RS-DDH predicts that CsTlIn2I4 (P2/m) has a calculated largest spacing between adjacent energy levels near the Fermi level of 3.104 eV and a calculated energy of the lowest unoccupied state relative to the highest occupied state of 3.104 eV.
DFT-LDA gives monoclinic In2 P2 Sr1 (C2/m) a cell volume per atom of 25.2 Å³ per atom. In the lab, In2 P2 Sr1 (P63/mmc) shows a volume of 25.86 Å³/atom (90 K, diffraction).
HISS gives tetragonal Pb5 Se4 Te1 (I4/mmm) a calculated band-gap energy of 0.73 eV.
DFT (PBEsol) predicts that trigonal Au2 Cu3 In1 Sn6 (P-3m1) (remark: without LO-TO splitting) has an ω_max(Γ) of 208 cm-1.
r²SCAN+rVV10 gives neutral antisite Se on the Br sublattice (site 1 of 2) in tetragonal Br6 Se1 Tl2 (I4/m) (supercell size: 36 atoms, reference: pure elements) a formation enthalpy of 2.06 eV.
mBEEF predicts that a 2D sheet of monoclinic Mo2 S8 Sn1 W1 (Pm) (2 layers thick) (remark: doubtful: the gap is so narrow that the bands may be crossed or inverted) has a calculated min. direct gap of 0.029 eV.
r2SCAN meta-GGA gives Zn substituting for Cu in ScPd2Cu (P4/mmm) (1 in 8) an average DOS within approximately ±0.4 eV of the Fermi level of 0.429 states/eV per atom.
HSE06 hybrid DFT predicts that a (001)-oriented monoclinic As1 Pt1 Sb1 surface (P21/c) (film 12.5 angstroms in thickness) (remark: doubtful: it includes the strain energy of another functional's geometry) has a surface energy σ of 0.85 J m-2.
WC predicts that a (110)-oriented tetragonal Mg1 Rh1 Zr2 surface (P4mm) (film 6.8 angstroms in thickness) has an average DOS within approximately ±0.2 eV of the Fermi level of 0.943 states/eV per atom.
HSE06 hybrid DFT predicts that a neutral Nb-site vacancy in hexagonal Al3 Nb2 Rh1 (P63/mmc) (supercell size: 36 atoms, reference: pure elements) (remark: doubtful: it includes the strain energy of another functional's geometry) has a formation enthalpy of 3.62 eV.
optPBE-vdW predicts that monoclinic Ni1 Pd3 Rh1 (Cm) has a magnetic moment of 0.51 μ_B/atom.
DFT (PBEsol) predicts that a Hg atom occupying a Zn lattice site in wurtzite-stannite Cu2ZnSnS4 (on 1 of 4 sublattice sites) (remark: doubtful) has a calculated largest spacing between adjacent energy levels near the Fermi level of 0.274 eV.
HSE06 hybrid DFT predicts that a B atom occupying a C lattice site (site 1 of 2) in triclinic C4 K3 N4 O2 Re1 (P-1) (on 1 of 8 sublattice sites) has a lattice parameter a of 6.461 Å, a lattice parameter b of 7.049 Å, a unit-cell edge length c of 7.561 Å, a ⟨dNN⟩ at the dopant site of 1.304 Å and a relative change in volume per atom of 1.099 %.
HSE06 hybrid DFT predicts that the (101) surface of V8Sn (I4/mmm) (8.6 Å film) has a calculated band-gap energy of 0.00 eV.
HSE06 hybrid DFT gives a (100)-oriented orthorhombic La1 Pd1 Si1 Zn2 surface (Imm2) (film 8.5 angstroms in thickness) an average DOS within approximately ±0.2 eV of the Fermi level of 0.357 states/eV per atom.
r2SCAN meta-GGA gives Cd substituting for Zn (next to 2 Ge and 1 Zn) in La2Zn3Ge (Pmm2) (1 in 12) a lattice parameter a of 4.232 Å, a lattice parameter b of 4.367 Å, a unit-cell edge length c of 7.716 Å, a mean dopant–neighbour distance over the 3 closest atoms of 2.664 Å and a relative change in volume per atom of 1.359 %.
r²SCAN+SOC predicts that a (110)-oriented cubic Ag1 Bi1 Mg1 surface (F-43m) (film 16.4 angstroms in thickness) (remark: doubtful: it includes the strain energy of another functional's geometry) has a surface energy σ of 0.53 J m-2.
DFT (PBEsol) gives a Sb atom occupying a Bi lattice site in tetragonal Bi2 La2 P1 Sc2 (I4/mmm) (on 1 of 10 sublattice sites) a substitutional energy of -0.35 eV.
HSE06 hybrid DFT predicts that a Hg atom occupying an In lattice site (site 3 of 6) in a sheet of Ga2 In6 Se7 Te1 (on 1 of 12 sublattice sites) (remark: doubtful) has an electron affinity (EA) of 5.61 eV.
HSE06 hybrid DFT predicts that a (100)-oriented orthorhombic Hg1 Te5 Zn4 surface (Imm2) (film 4.3 angstroms in thickness) has a calculated min. direct gap of 2.845 eV.
r2SCAN meta-GGA gives monoclinic Fe1 Pd3 Pt1 (Cm) an average bond length from Pt to its 12 closest atoms of 2.743 Å and an average bond length from Pd to its 12 closest atoms of 2.746 Å.
r2SCAN meta-GGA gives a (311)-oriented L12 VIr3 surface (film 3.4 angstroms in thickness) a surface energy σ of 3.30 J m-2.
HSE06 hybrid DFT gives hexagonal Cr1 Mo1 Pt6 (P-6m2) a calculated band-gap energy of 0.00 eV.
PET-OMat-S (machine-learned potential) gives the (001) surface of CaPtP (P213) (9.3 Å film) a surface energy σ of 0.95 J m-2.